Simulation summary

- α-oxovanadium(IV) sulfate: r2SCAN+U theoretical least direct gap 2.31 eV
- Cl6 Li1 Te1 Tl1 in No. 149: r2SCAN+rVV10 formation energy -1.17 eV per atom
- Al1 Be4 Nb1 in No. 65, no spin: r²SCAN formation energy -0.15 eV per atom
- P1 Se1 U1 in No. 129: r2SCAN+rVV10 (remark: the magnetic order is undecided) net magnetic moment 0.83 μB per atom [observed: P1 Se1 U1 (I4/mmm): saturation moment per atom = 0.3433 μB (5 K, spontaneous moment from easy-axis magnetisation)]
- Rb2MnVCl6 in Fm-3m: PBE density 3.18 g/cm³, energy above competing phases 51 meV/atom, cohesive energy 3.44 eV/atom
- CsFeO2 in Fd-3m, start: r²SCAN: G0W0 from r2SCAN band gap by G0W0 from r2SCAN 4.35 eV, least direct gap within one spin by G0W0 from r2SCAN 4.40 eV, splitting of the conduction edge between the spins by G0W0 from r2SCAN 0.00 eV, splitting of the valence edge between the spins by G0W0 from r2SCAN 0.00 eV
- (C2H3N)2(I2) in No. 12: r2SCAN+D4 density 2.48 g/cm³, energy above competing phases 327 meV/atom
- Ba3 Ca2 O12 Sr1 W2 in No. 1: r²SCAN volume 14.6 Å³ per atom
- Cs2VP2 in Ibam: r²SCAN (remark: the magnetic order is undecided) net magnetic moment 0.20 μB per atom
- Li2 O3 V1 in No. 70: r2SCAN+U volume 8.5 Å³ per atom
- KI3 (potassium triiodide) in No. 2: PBE volume 60.6 Å³ per atom
- F5 Li1 N1 Re1 in No. 2: r²SCAN net magnetic moment 0.00 μB per atom